Calculated properties

Within DFT-PBEsol, LaAgTe2 (P-421m) (on the lattice of TbAgTe2) is found to have a theoretical band gap of 0.63 eV. Within DFT-PBEsol, Ca<sub>4</sub>Fe intermetallic (Pm-3m) (lattice fixed to that of Ca<sub>4</sub>Pt) is found to have a theoretical band gap of 0.00 eV. Within hybrid DFT (HSE06), Cd<sub>6</sub>Te<sub>5</sub>Se (P31m) is found to have a theoretical band gap of 1.46 eV. InGaAl2N4 (P-42m) (at 2.5 GPa) was studied in hybrid DFT (HSE06), where its theoretical band gap equals 3.22 eV. Within DFT-PBEsol, Mg<sub>3</sub>IrAu<sub>2</sub> intermetallic (P4/mmm) is found to have a theoretical band gap of 0.00 eV. Within hybrid DFT (HSE06), LiInZrSe<sub>3</sub> (lithium indium zirconium selenide) (P2<sub>1</sub>/m) is found to have a theoretical band gap of 0.95 eV. ordered In<sub>0.75</sub>Ga<sub>0.25</sub>Se (R3m) was studied in HISS, where its theoretical band gap equals 1.45 eV. Cu2GeS3 (Imm2) (+2.4% uniaxial strain along [001]) was studied in r2SCAN+rVV10 (remark: doubtful: the gap is so narrow that the bands may be crossed or inverted), where its theoretical band gap equals 0.04 eV. Experimentally, unstrained Cu2GeS3 (Cc) has a band gap of 1.59 eV (exciton photoluminescence). half-Heusler TaRuSb (uniaxial [001] strain of +1.2%) was studied in LDA (VWN), where its theoretical band gap equals 0.56 eV. InAl2P3 (Immm) was studied in rev-vdW-DF2, where its theoretical band gap equals 0.00 eV. SnSi3 (P-4m2) (+3% uniaxial strain along [100], other dimensions held) was studied in revM11, where its theoretical band gap equals 4.42 eV. Ir2As2TeSe (P21) was studied in DD-RSH-CAM, where its theoretical band gap equals 1.45 eV.